1. SrCeNiO4 (space group I4mm): revTPSS (remark: doubtful: it includes the strain energy of another functional's geometry) ΔE$_f$ -2.41 eV/atom
2. AuZn$_2$Sn$_2$ (space group Ccc2): r2SCAN+D3(BJ) DOS within ~0.2 eV of E$_F$ 0.375 states/eV per atom
3. sodium oxide (space group Pn$\bar{3}$m): HSEsol theoretical E$_g$ (direct) 1.811 eV
4. Pb$_3$ZrHf$_2$O$_9$ (space group Cmmm): SevenNet-0 (machine-learned potential) (remark: without LO-TO splitting) ω$_{max}$(Γ) 773 cm-1
5. ordered CuGa$_{0.5}$Al$_{0.5}$O$_2$ (space group P$\bar{3}$m1): SevenNet-0 (machine-learned potential) bulk modulus K 164 GPa
6. CoCuAl2 (space group P2/m): DFT (PBEsol) mean Co-site bond distance (CN = 12) 2.610 Å
7. Be2HfCo (space group Fm-3m): DFT-LDA (remark: doubtful: it includes the strain energy of another functional's geometry) ΔE$_f$ -0.16 eV/atom
8. 2H-barium manganite (space group P6$_3$/mmc): r2SCAN meta-GGA (remark: without LO-TO splitting) ω$_{max}$(Γ) 683 cm-1 [experiment: highest zone-centre phonon = 663 cm⁻¹ (powder, 300 K, IR reflectivity)]
9. ordered In$_{0.4}$Ga$_{0.4}$Al$_{0.2}$N (space group C222$_1$): PET-OMAD-S (machine-learned potential) bulk modulus K 161 GPa
10. In$_3$GaAl$_2$Sb$_6$ (space group P3m1): PET-OMat-S (machine-learned potential) c$_{44}$ 18.78 GPa, polycrystalline Poisson's ratio ν (Hill average) 0.281, hardness (Vickers, empirical estimate) 3.201 GPa, longitudinal wave velocity of the polycrystalline aggregate 3.740 km s⁻¹, v$_t$ (polycrystal) 2.062 km s⁻¹, elastic-constant Debye temperature T$_D$ 212.7 K
11. GaAlO$_3$ (space group R32): DFT (PBEsol) electron band mass 0.32 m_0
12. CsCuVO$_4$ (space group P31c): PBE+U total magnetic moment per atom 0.14 μB per atom
13. TaRu$_3$ (space group Pm$\bar{3}$m): PET-MAD-S 1.6 (machine-learned potential) lowest optical-branch frequency at the BZ center (negative for an imaginary mode) 114.0 cm-1
14. CdPb$_3$O$_4$, 2D sheet: LDA (VWN) theoretical E$_g$ (direct) 1.710 eV
15. LiLaTiNbO$_6$ (space group F$\bar{4}$3m): DFT (PBE) DOS within ~0.2 eV of E$_F$ 0.211 states/eV per atom
16. Nb$_4$N$_5$ (space group I4/m), -1.5% biaxial strain parallel to (100): DFT (PBE) atomic volume 11.1 A^3/atom [experiment: unstrained Nb4N5 (I4/m): volume = 11.28 Å³/atom (diffraction)]
17. wurtzite indium nitride (space group P6$_3$mc): DFT (PBE) atomic volume 16.5 A^3/atom [experiment: volume = 15.39 Å³/atom (diffraction)]
18. cesium lead bromide (space group Pnma): PW91 atomic volume 39.5 A^3/atom [experiment: volume = 39.83 Å³/atom (diffraction)]
19. Fe14CoNi (space group Cmmm), -0.5% biaxial strain in the (001) plane: DFT (PBE) longest Co bond length in the first coordination shell 2.453 Å, perpendicular strain ε$_⊥$ along the (001) normal 0.355 %
20. InB$_5$N$_6$ (space group P$\bar{6}$m2): r2SCAN+rVV10 (remark: doubtful) DOS within ~0.4 eV of E$_F$ 0.075 states/eV per atom
21. Sc2TaNbO8 (space group I-4), -2% biaxial strain in the (001) plane: r2SCAN+D3(BJ)-ATM electron band mass 2.72 m_0
22. CoRh$_2$NiAl$_4$ (space group I4mm): SevenNet-l3i5 (machine-learned potential) lowest optical-branch frequency at the BZ center (negative for an imaginary mode) 111.7 cm-1
23. TiPtSi$_2$ (space group Pmn2$_1$): DFT (PBE) DOS within ~0.2 eV of E$_F$ 0.439 states/eV per atom
24. 1T-PtSe2 (space group P-3m1), +2% uniaxial strain along [0001], other dimensions held: DFT-LDA DOS within ~0.2 eV of E$_F$ 0.251 states/eV per atom, ⟨v$_F$⟩ 4.697 10⁵ m/s, E(ε) − E(0) 1.153 meV/atom, uniaxial normal stress (compression negative) 1.224 GPa
25. ZrSiC2 (space group P63mc): HSE06@PBE theoretical E$_g$ (direct) 1.701 eV
26. AgC$_6$ (space group P6/mmm): DFT (PBEsol) atomic volume 13.4 A^3/atom
27. KMoIn$_2$F$_6$ (space group Fm$\bar{3}$m): DFT (PBE) electron band mass 0.52 m_0
28. ordered Hf$_{0.5}$Ti$_{0.5}$S$_2$ (space group P$\bar{3}$m1), -2% biaxial strain parallel to (0001): PBE+D3(BJ) (remark: without LO-TO splitting) ω$_{max}$(Γ) 377 cm-1
29. LiBiO3 (space group R-3c): MACE-MPA-0 (machine-learned potential) lowest optical-branch frequency at the BZ center (negative for an imaginary mode) -132.3 cm-1
30. LaPd2In (space group P63/mmc), at 4 GPa: r2SCAN meta-GGA dilatation ΔV/V -4.008 %
31. KAlSTe (space group Pmm2), external pressure of 1.5 GPa: r2SCAN meta-GGA cell length a 3.841 Å, cell length b 4.172 Å, c 7.700 Å, mass per unit volume 3.038 g/cm³, avg. NN distance r$_{NN}$ 2.556 Å, minimum first-shell coordination distance d$_{min}$ of K 3.016 Å
32. ordered AlP$_{0.75}$As$_{0.25}$ (space group R3m), shear strain of +2.25% between the [1$\bar{1}$00] and [0001] directions: GFN1-xTB (tight binding) E(ε) − E(0) 1.057 meV/atom, stress in shear 0.707 GPa